* fcc iridium: GGA-PBE density of states within about 0.2 eV of the Fermi energy 0.966 states/eV per atom, mean magnitude of the group velocity on the Fermi surface 7.551 10⁵ m/s, VRH shear modulus G 219.4 GPa, modulus of elasticity (Hill average) 544.4 GPa, elastic constant C11 584.5 GPa, elastic constant C12 232.1 GPa [measured: shear modulus 200 GPa, Young's modulus 517 GPa (fcc, 293 K, static), C11 600 GPa (fcc, 298 K, adiabatic), C12 242 GPa (single crystal, 300 K)]
* Ni3CuIn2 (P-6m2): MACE-MPA-0 (machine-learned potential) wavenumber of the lowest-lying optical phonon at the Brillouin zone centre (negative if imaginary) 47.79 cm-1
* trigonal GaBP2 (P3m1, trigonal), under biaxial strain of +3.6% in the (0001) plane: SCAN average volume per atom 16.9 A^3/atom
* AlB2N2P (I-4m2), -1.2% uniaxial strain along [100]: GGA-PBEsol unit-cell edge length c 12.72 angstrom, volumetric mass density 3.226 g/cm^3, mean nearest-neighbour (NN) spacing 1.758 angstrom, shortest B–neighbor distance in the first coordination shell 1.692 angstrom, longest center-to-vertex distance in the B coordination polyhedron 1.908 angstrom, mean transverse normal strain 0.194 %